compound & space group & case & expt. & theory & remark & highest optical phonon frequency at Γ [1/cm] \\
\hline
monoclinic Sc$_{4}$GeSe$_{2}$Te & P2/m & - & - & DFT (r2SCAN) & without LO-TO splitting & 252 \\
TiAgCuSn & F-43m & - & - & DFT (PBEsol) & without LO-TO splitting & 177 \\
Pt2SiGe3 & P3m1 & - & - & PET-OMat-S (machine-learned potential) & without LO-TO splitting & 369 \\
tetragonal In$_{2}$SnS & I$\bar{4}$2d & - & - & SOGGA & without LO-TO splitting & 233 \\
orthorhombic TaGe$_{2}$ & Fddd & - & - & optB88-vdW & without LO-TO splitting & 249 \\
tetragonal Cu$_{2}$ZnZrSe$_{4}$ & I$\bar{4}$2m & - & - & DFT (PBEsol) & without LO-TO splitting & 262 \\
trigonal BaBi$_{2}$O$_{6}$ & P$\bar{3}$1m & - & - & DFT (r2SCAN) & without LO-TO splitting & 574 \\
Hf2MnVPt4 & Cmmm & - & - & DFT (r2SCAN) & without LO-TO splitting & 226 \\
BaSrSTe & R3m & - & - & optB88-vdW & without LO-TO splitting & 184 \\
trigonal Ga$_{6}$Se$_{5}$S & P3m1 & at 6 GPa & - & r2SCAN+D3(BJ) & without LO-TO splitting & 355 \\
bct Si & I4/mmm & - & Si (Fd-3m): highest zone-centre phonon = 520.9 cm⁻¹ (Raman) & DFT (r2SCAN) & without LO-TO splitting & 541 \\
tetragonal WNi$_{6}$Zn & P4/mmm & +1% biaxial strain in the (001) plane & - & DFT (r2SCAN) & without LO-TO splitting & 281 \\